First-principles data

DFT-r2SCAN gives Pt$_4$Rh$_5$Ni (P4/mmm) a cell volume per atom of 14 Å3/atom.
DFT-r2SCAN gives Al$_5$AgFe$_4$ (P4/mmm) a cell volume per atom of 13 Å3/atom.
DFT-r2SCAN gives Ga$_3$CuGd (I4mm) a cell volume per atom of 18 Å3/atom. Measurements on Ga3CuGd (I4mm) find a volume of 17.87 Å³/atom (293 K, diffraction).
r2SCAN+rVV10 gives CdBiSe$_2$Cl (C2/m) a cell volume per atom of 26 Å3/atom.
DFT-r2SCAN gives In$_2$Pd$_3$Ti (Cmmm) a cell volume per atom of 17 Å3/atom.
DFT-r2SCAN predicts that VTiSb (Pmmn) has a cell volume per atom of 18 Å3/atom.
DFT-r2SCAN predicts that Al$_2$Mn$_3$Si$_3$ (P-1) has a cell volume per atom of 13 Å3/atom.
DFT-r2SCAN gives Cr2MnAl (P4mm) a cell volume per atom of 13 Å3/atom.